Computed values

Compound, Space group, Case, Theory, Remark, Magnetic moment [μB/atom], expt.
CrAlS3, Cmc21, -, optPBE-vdW, -, 0.60, -
tetragonal Cs₂MnCl₅Br, I4mm, -, HSE, -, 0.33, -
tetragonal EuAgSn₃, I4mm, -, GGA-PBEsol, -, 1.39, -
orthorhombic Mn₂FeSn₃, Cmmm, -, HSE, -, 1.70, -
KMnSe2, I-4m2, -, HSE, -, 1.00, -
orthorhombic Sc₂TiS₄, Cmmm, in the Sc₂HfS₄ lattice, r2SCAN-L, -, 0.17, -
trigonal BaMoAsO₆, P312, -, r²SCAN, -, 0.11, -
tetragonal EuAg₂Si₂, I4/mmm, -, PBEsol+U, -, 1.40, -
orthorhombic Fe₅Ir, Cmmm, -, rev-vdW-DF2, -, 2.24, -
Cs2NiF5, P4/mmm, -, sX-LDA, -, 0.00, -
orthorhombic AgNi₅, Cmmm, -, HSE, doubtful: the cell isn't fully relaxed, 0.83, -
hexagonal CrNiP, P6̄2m, -, SCAN+rVV10, -, 1.00, "CrNiP (Pnma): net moment = 0.272 μB/atom (with 9.7% by weight of a second CrNiP phase, at 4.2 K, from an Arrott plot of magnetisation, on a polycrystal)"
RhNiHg2, P4/mmm, on the lattice of RhNiZn2, GGA-PBEsol, -, 0.00, -
monoclinic MoPt₂S₆, C2/m, -, GGA-PBEsol, -, 0.20, -
tetragonal CaCrMnP₂, I4̄m2, (100) in-plane biaxial strain of +1.5%, SCAN+rVV10, -, 0.76, -
rhombohedral PtNi, R3̄m, -, r2SCAN+rVV10, -, 0.56, "Ni0.5Pt0.5 (alloy, Fm-3m): saturation moment per atom = 0.22 μB (average moment per atom)"
tetragonal PdFeOTe, P4/nmm, under 1.5 GPa pressure, GGA-PBEsol, -, 0.76, -
tetragonal CoCu₈, I4/mmm, in the CoNi₈ lattice, GGA-PBEsol, -, 0.10, -
Fe5Si, Cmmm, -, HSE, -, 2.39, -
tetragonal AgCr₂BiBr₈, I422, -, r2SCAN+rVV10, not the ground state, 0.67, -
Mn2Ge, P63/mmc, "+1% biaxial strain in the (0001) plane, other dimensions held", WC, -, 1.81, -
Y3Co2Ga, P4/mmm, -, LDA, -, 0.07, -
cubic ZrFe₄Au, F4̄3m, -, LDA, -, 1.01, -
orthorhombic ordered FrMnBr₀.₅Cl₂.₅, Amm2, -, r²SCAN, not the ground state, 1.00, -
tetragonal Pt₂NiGa, P4/mmm, under +6.75% shear between [001] and [100], HSE12s, "doubtful: the cells may be in different spin or electronic states, so their differences needn't come from the stated change", 0.42, -
rhombohedral WVTe₄, R3m, in the WMoTe₄ lattice, rVV10, -, 0.16, -
trigonal RhNiCu, P3m1, -, MVS, -, 0.48, -
orthorhombic VIrO₄, Cmmm, in the RuIrO₄ lattice, GGA-PBEsol, -, 0.11, -
cubic Mn₂CoGe, F4̄3m, -, LDA, -, 0.75, "saturation moment per atom = 0.7475 μB (polycrystal, 5 K, SQUID)"
α-O, C2/m, under 3 GPa pressure, HSE06+D3(BJ), -, 1.00, -
rhombohedral PtFe₂Ni, R3̄m, -, GGA-PBEsol, -, 1.57, -
trigonal V₂ZrS₅Te, P3m1, in the V₂MoS₅Te lattice, HISS, -, 0.25, -